SCAN+rVV10 predicts that rhombohedral cadmium(II) oxide (CdO) (space group R3m) has a volume of 16.3 Å³/atom. As measured, CdO (Fm-3m) has a volume of 12.94 Å³/atom (diffraction).
AM05 predicts that tetragonal InZrSc (space group I4mm) has an energy of formation of -0.31 eV/atom.
GGA-PBEsol gives VRu2Zn (space group P4/mmm) a lowest optical phonon at the zone centre (negative if imaginary) of 35.48 cm⁻¹, a resistivity from phonons at 300 K (in the basal plane) of 23.93 μΩ cm, a resistivity from phonons at 300 K (along c) of 81.07 μΩ cm, an electron-phonon coupling constant λ of 0.812 and an electrons' mean free path at 300 K of 3.846 nm.
SCAN predicts that trigonal SrLi2Se2 (space group P-3m1) has a calculated band gap of 3.39 eV.
HSE predicts that tetragonal Al2GaZn2 (space group I4/mmm) has a density of states within about 0.2 eV of the Fermi level of 0.274 states/eV per atom.
HSE gives cubic AlCoCuTi (space group F-43m) a Poisson's ratio (Hill average) of 0.337, a longitudinal speed of sound in a polycrystal of 6.298 km/s, a transverse speed of sound in a polycrystal of 3.121 km/s and an elastic Debye temperature of 447.3 K.
r²SCAN gives K2PtS2 (space group Cmc21) a longest distance from K to its first shell of neighbours of 4.198 Å.
GGA-PBEsol predicts that La2SnN (space group R-3m) has a bulk modulus of 76 GPa.
optPBE-vdW gives PdTe2 (space group Pnnm) a volume of 26.7 Å³/atom. As measured, PdTe2 (P-3m1) has a volume of 23.90 Å³/atom (113 K, diffraction).
HISS gives trigonal GaTaTiC (space group P-3m1) (+3% biaxial strain in the (0001) plane) a density of states within about 0.2 eV of the Fermi level of 0.267 states/eV per atom, an energy relative to the unstrained cell of 31.22 meV/atom and a mean in-plane stress, positive in tension of 11.12 GPa.
GGA-PBEsol gives orthorhombic In3Au6Nb2Ta (space group Cmmm) (remark: without LO-TO splitting) a top optical phonon of 191 cm-1.
GGA-PBEsol gives orthorhombic AlGaBN3 (space group Imm2) an energy of formation of -0.84 eV/atom.
r²SCAN gives sinoite (disilicon dinitride oxide) (-3% biaxial strain in the (010) plane) an energy relative to the unstrained cell of 23.19 meV/atom and a mean in-plane stress, positive in tension of -10.48 GPa.
r²SCAN predicts that monoclinic VSb4 (space group C2/c) (remark: doubtful: it relaxed to a cell whose proportions differ from the given one's by over 8%; without LO-TO splitting) has a top optical phonon of 234 cm-1.
HSE gives tetragonal SnGa2S (space group I-42d) a volume of 25.2 Å³/atom.
r²SCAN predicts that orthorhombic CoPd2Cs2S4 (space group Fmmm) has a calculated band gap of 0.59 eV.
r²SCAN gives monoclinic BiCuO2 (space group C2/m) (remark: without LO-TO splitting) a top optical phonon of 662 cm-1.
vdW-DF-cx predicts that wurtzite InP (space group P63mc) (+4.5% shear strain between [11-20] and [0001]) (remark: without LO-TO splitting) has a top optical phonon of 323 cm-1. When unstrained InP (zinc blende, F-43m) is measured, the highest zone-centre phonon is 305 cm⁻¹ (single crystal, 300 K, Raman scattering).
GGA-PBEsol predicts that tetragonal GeSiC2 (space group P-4m2) has a long-wavelength refractive index (mean over directions) of 2.753.
r2SCAN+D3(BJ) gives orthorhombic AuIn4Sb2As3 (space group Imm2) (remark: doubtful: it includes the strain energy of another functional's geometry) an energy of formation of -0.14 eV/atom.
GGA-PBEsol predicts that Na2ZnSnS4 (space group I-42m) has a calculated band gap of 1.32 eV. In the lab, Na2ZnSnS4 (tetragonal, I-4) shows a band gap of 3.1 eV.
GGA-PBEsol predicts that rhombohedral sodium bismuth sulfide (NaBiS2) (space group R3m) has a bulk modulus of 43 GPa.
MACE-MPA-0 (machine-learned potential) gives tetragonal Fe2CdSiP (space group I4mm) a lowest optical phonon at the zone centre (negative if imaginary) of 101.1 cm⁻¹.
GGA-PBEsol predicts that rhombohedral AgZn3Ba2 (space group R-3m) has a lowest optical phonon at the zone centre (negative if imaginary) of 43.51 cm⁻¹.